DFT results

Compound; Symmetry; Case; experiment; Method; Remark; Result
CaSr5Zn4(110); P4/mmm; thickness t = 8.2 Å; -; DFT-PBEsol; -; work function 2.76 eV
ScYZn6; P4/mmm; gallium substitutional on zinc (next to 8 Zn), site fraction 1/24; -; hybrid DFT (HSE06); -; substitution energy 0.11 eV
alpha-lithium iridate; -; -; -; DFT (r2SCAN); -; formation enthalpy -1.56 eV atom⁻¹
MnRuV6; Amm2; -; -; hybrid DFT (HSE06); -; N(E) within ~0.4 eV of E_F 0.676 states/eV per atom
Ba2LaO6Ru; R-3; -; Ba2LaO6Ru (P-1): ordered moment = 1.96 μB (powder, for Ru, neutron diffraction); HLE16; not the ground state; max. atomic spin moment m_s 2.167 μ_B
Al4Cu2Ir2Ru; C2; -; -; BEEF-vdW; -; N(E) within ~0.4 eV of E_F 0.658 states/eV per atom
Cs3In2KO8Sc2; C2/m; -; -; DFT (r2SCAN); -; V/N 16.2 Å3/atom
ReSe4W; Pmmn; free-standing 2D crystal, 1-layer slab; -; rVV10; -; N(E) within ~0.2 eV of E_F 0.409 states/eV per atom
InPd2Y2(100); P4/mbm; thickness t = 15.3 Å; -; DFT (r2SCAN); -; work function 3.24 eV
Y4Ga2N; I4/mmm; (001) surface, 7.4 Å film; -; r2SCAN+D3(BJ)+SOC; doubtful: it includes the strain energy of another functional's geometry; γ_surf 0.94 J m-2
MgIn2GeN4; I-42m; Al substituting for Mg, 1 in 5; -; PET-OMat-S (machine-learned potential); -; substitution energy -0.51 eV
BaSe3W3; P63/m; -; -; DFT-PBEsol; -; formation enthalpy -0.63 eV atom⁻¹
Nb2Se8TaW; Pmm2; neutral tantalum self-interstitial, 24-atom host supercell; -; rVV10; -; N(E) within ~0.4 eV of E_F 0.341 states/eV per atom
GaSe2Y3(010); Immm; thickness t = 8.6 Å; -; DFT-PBEsol; -; N(E) within ~0.2 eV of E_F 0.469 states/eV per atom
MoSi2Ta3; Fmm2; neutral hydrogen in an interstitial position, 36-atom host supercell; -; BEEF-vdW; -; N(E) within ~0.4 eV of E_F 0.668 states/eV per atom
AgBa2In4Zn3; P-4m2; neutral hydrogen in an interstitial position, vs. pure elements, 30 atoms/cell; -; BEEF-vdW; doubtful: it includes the strain energy of another functional's geometry; formation energy 0.19 eV